First-principles data

- KHS (P21/m): HSE06 volume 23.8 Å3/atom
- CdSr$_{2}$O$_{3}$ (Imm2, No. 44), biaxially strained by +0.8% in the (001) plane: SevenNet-l3i5 (machine-learned potential) volume 16.7 Å3/atom
- orthorhombic zinc germanium nitride, under uniaxial strain of +2% in the [100] direction: r2SCAN volume 11.5 Å3/atom; vs measured: unstrained ZnGeN2 (Pna21): volume 11.40 Å³/atom (diffraction)
- HgCu$_{2}$SiSeTe$_{3}$ (Cm, No. 8), under uniaxial strain of -2.4% in the [100] direction: PBEsol volume 25.7 Å3/atom
- PtMgLiP (F-43m, No. 216): TM volume 13.9 Å3/atom
- ScZnAlO4 (R3m): rigid-ion Morse (force field) volume 10.7 Å3/atom
- Sr$_{2}$OBr$_{2}$ (Ibam, No. 72): PBEsol volume 26.6 Å3/atom
- Mo$_{2}$Si$_{3}$C$_{5}$ (R3m, No. 160), biaxially strained by -1% in the (0001) plane: HSE06 volume 11.0 Å3/atom